DFT results

crystal & symmetry & theory & average volume per atom [Å³ per atom] & measured \\
\hline
Pt3Pd3SiGe2 & P-6 & PET-OMat-S (machine-learned potential) & 15 & - \\
TiHfSi2 & P21/m, No. 11 & DFT-PBE & 16 & - \\
Mg3Al3InSc2O12 & Cm, No. 8 & SevenNet-0 (machine-learned potential) & 11 & - \\
CuPt-ordered Ga2PAs & - & DFT-PBE & 23 & - \\
alpha-Sn & Fd-3m, No. 227 & GFN1-xTB (tight binding) & 34 & volume = 34.19 Å³/atom (diffraction) \\
Cd5S4Se & R3m, No. 160 & Stillinger-Weber (force field) & 25 & - \\
Ni2BaAs2 & C2/m, No. 12 & PET-OMat-S (machine-learned potential) & 20 & - \\
Ru2Al3 & I4/mmm & DFT-PBEsol & 13 & - \\